{"compound": "PdO2F2", "space_group": "P-1", "system": "at 0.5 GPa", "method": "LDA", "remark": "doubtful: it relaxed to a cell whose proportions differ from the given one's by over 8%", "volume per atom [Å³ per atom]": 11.2}
{"compound": "CrRu₃", "space_group": "Pm-3m, no. 221", "system": "under uniaxial strain of +0.8% in the [001] direction", "method": "LAK", "volume per atom [Å³ per atom]": 13.7}
{"compound": "palladium diselenide", "space_group": "Pnnm, no. 58", "method": "rVV10", "volume per atom [Å³ per atom]": 21.8, "measured": "PdSe2 (Pbca): volume = 21.20 Å³/atom (diffraction)"}
{"compound": "C₂₈H₁₄Cl₂N₄", "space_group": "P-1, no. 2", "system": "(001) biaxial strain, ε = +1.5%", "method": "rev-vdW-DF2", "volume per atom [Å³ per atom]": 11.0, "measured": "unstrained C28H14Cl2N4 (P-1): volume = 11.19 Å³/atom (274 K, diffraction)"}
{"compound": "Sc2C2N4O", "space_group": "C2/c", "method": "PBEsol", "volume per atom [Å³ per atom]": 10.0}
{"compound": "Al₂Co₂Pb", "space_group": "P-3m1, no. 164", "method": "PBEsol", "volume per atom [Å³ per atom]": 15.3}
{"compound": "rock-salt LuBi", "space_group": "Fm-3m", "system": "-0.5% uniaxial strain along [001]", "method": "rev-vdW-DF2", "volume per atom [Å³ per atom]": 29.9}
{"compound": "Ir₃Mn", "space_group": "I4/mmm, no. 139", "system": "ferromagnetic alignment", "method": "PBEsol", "volume per atom [Å³ per atom]": 13.5}